Simulation summary

the InTlF3 (100) surface [I4/mmm, no. 139] (6.5 Å slab) was studied in HSEsol, where its calculated minimum direct band gap equals 3.155 eV.
the Cu2LiKCl4 (100) surface [I222, no. 23] (12.7 Å slab) was studied in r2SCAN, where its calculated minimum direct band gap equals 2.691 eV.
VNICl3 [P-1, no. 2] was studied in HSE06+D3, where its calculated minimum direct band gap equals 2.462 eV.
Within HISS+SOC, the BiSr4Te2Br (100) surface [I4/mmm, no. 139] (13.2 Å slab) is found to have a calculated minimum direct band gap of 1.485 eV.
the SnCdSb2 (110) surface [I-42d, no. 122] (9.2 Å slab) was studied in HSE06, where its calculated minimum direct band gap equals 1.150 eV.
the AuAgCs2Te2 (11-20) surface [P-6m2, no. 187] (7.1 Å slab) was studied in HSE12, where its calculated minimum direct band gap equals 2.640 eV.
the CuAsSe2 (100) surface [Pna21, no. 33] (7.6 Å slab) was studied in LDA, where its calculated minimum direct band gap equals 0.525 eV.
Within LDA, the ZnHgCdSe3 (010) surface [Cm, no. 8] (6.3 Å slab) is found to have a calculated minimum direct band gap of 1.402 eV.
Within mTASK, TlAsF6 [R-3, no. 148] is found to have a calculated minimum direct band gap of 7.715 eV.
Within HISS+SOC, the AuSr2Sb (110) surface [Fm-3m, no. 225] (8.2 Å slab) is found to have a calculated minimum direct band gap of 0.499 eV.
Within LDA, a two-dimensional (2D) nanosheet of BiSeBr [P3m1, no. 156] (2-layer slab) is found to have a calculated minimum direct band gap of 1.359 eV. Measurements on BiSeBr (Pnma) find a smallest direct gap of 1.54 eV (film, room-temperature photoluminescence peak).
The (100) surface of InAlSb2 [P-4m2] (11.2 Å film) was studied in r2SCAN, where its calculated minimum direct band gap equals 1.191 eV.
A two-dimensional (2D) nanosheet of Bi3SbGa2Te9 [Cm, no. 8] (number of layers: 1) was studied in HSE06, where its calculated minimum direct band gap equals 1.046 eV.
A two-dimensional (2D) nanosheet of Bi2CaS4 [R-3m, no. 166] (number of layers: 1) was studied in HSE06+D3, where its calculated minimum direct band gap equals 2.611 eV.
Within HSE03, the (11-20) surface of SrHgSn [P63mc] (4.9 Å film) is found to have a calculated minimum direct band gap of 0.305 eV.
Within HISS, a (100) thin film of Sn2ZrHfS8 (~12 Å thick, outermost S replaced by Se) is found to have a calculated minimum direct band gap of 1.477 eV.